Calculations on the (110) surface of LiI (Fm-3m) (6.4 Å film) with HSE06@PBE yield an E_vac − E_CBM of 2.1 eV. In experiments on LiI (Fm-3m), the electron affinity is 1.4 eV.
With DFT-HSE06, we obtain for the B2NP (11-20) surface (#156) (8.7 Å film) an E_vac − E_CBM of 3.4 eV.
With HSE06@PBE, we obtain for a (11-20) surface slab of AlBN2 (about 7 Å thick, with As for the outermost N) an E_vac − E_CBM of 3.5 eV.
Calculations on a (110) surface slab of InN (indium nitride) (about 11 Å thick, with Sc for the outermost In) with LAK yield an E_vac − E_CBM of 2.8 eV.
With r2SCAN+rVV10, we obtain for the SnSi5 (010) surface (#44) (11.9 Å film, hydrogen-capped) an E_vac − E_CBM of 3.6 eV.
Calculations on the Al5PAs4 (100) surface (#82) (8.9 Å film) with DFT (LDA) yield an E_vac − E_CBM of 4.7 eV.
With DFT-PBEsol, we obtain for the (100) surface of In3AsSb2 (I-4m2) (6.8 Å film) an E_vac − E_CBM of 4.5 eV.
Calculations on a two-dimensional structure of CNH6F (#160) (2 layers) with DFT (LDA) (remark: doubtful) yield an E_vac − E_CBM of 5.1 eV.
With DFT-PBEsol, we obtain for the In5AlAs6 (010) surface (#8) (12.8 Å film) an E_vac − E_CBM of 4.2 eV.
With DFT-PBEsol, we obtain for the Na2K3Cl5 (100) surface (#71) (6.2 Å film) an E_vac − E_CBM of 1.7 eV.
With DFT-PBE, we obtain for a two-dimensional structure of WSSe (remark: doubtful) an E_vac − E_CBM of 3.4 eV.
Calculations on the B1 barium telluride (110) surface (9.8 Å film) with DFT-PBEsol yield an E_vac − E_CBM of 2.6 eV. When BaTe (cubic, Fm-3m) is measured, the electron affinity is 1.43 eV (298 K).
Calculations on the SnSi3 (11-20) surface (#156) (4.0 Å film, hydrogen-capped) with LAK yield an E_vac − E_CBM of 2.4 eV.
Calculations on the ScInO3 (11-20) surface (#161) (5.5 Å film) with DFT-HSE06 yield an E_vac − E_CBM of 4.2 eV.
With AM05, we obtain for the sphalerite zinc selenide (110) surface (10.1 Å film) an E_vac − E_CBM of 3.8 eV. As measured, it has an electron affinity of 4.12 eV ((110) face, photoemission ionisation energy minus band gap).
Calculations on the Ga2AlAs3 (11-20) surface (#156) (10.0 Å film) with rev-vdW-DF2 yield an E_vac − E_CBM of 4.4 eV.
Calculations on the BAlAsBi (11-20) surface (#160) (5.9 Å film) with HSE06@PBE (remark: doubtful: the step to a band edge, which was taken from another method's bands, may not hold here) yield an E_vac − E_CBM of 4.4 eV.
Calculations on the tetragonal silver gallium sulfide (110) surface (8.2 Å film) with PBE0@PBE yield an E_vac − E_CBM of 3.6 eV.
Calculations on the SiGe (010) surface (#15) (11.8 Å film, hydrogen-capped) with HSE06@PBE yield an E_vac − E_CBM of 3.3 eV.
With DFT-r2SCAN, we obtain for a sheet of Sn2GeSSe5 (Cm) (1 layer) (remark: doubtful) an E_vac − E_CBM of 5.5 eV.
With DFT-PBE, we obtain for a (10-10) slab of CdS (cadmium sulfide) (#186) (10.9 Å film) an E_vac − E_CBM of 4.6 eV. As measured, CdS (wurtzite, P63mc) has an electron affinity of 4.73 eV.
Calculations on the Al4PAs2Sb (11-20) surface (#156) (10.2 Å film) with DFT-PBE yield an E_vac − E_CBM of 3.9 eV.
Calculations on a two-dimensional structure of GaAl7Te2Se2S4 with DFT-PBEsol yield an E_vac − E_CBM of 4.0 eV.
Calculations on a two-dimensional structure of Sb2Se3 (antimony selenide) (#62) (1 layer) with r2SCAN+D3(BJ) yield an E_vac − E_CBM of 4.3 eV. Experiment gives Sb2Se3 (Pnma) an electron affinity of 4.15 eV.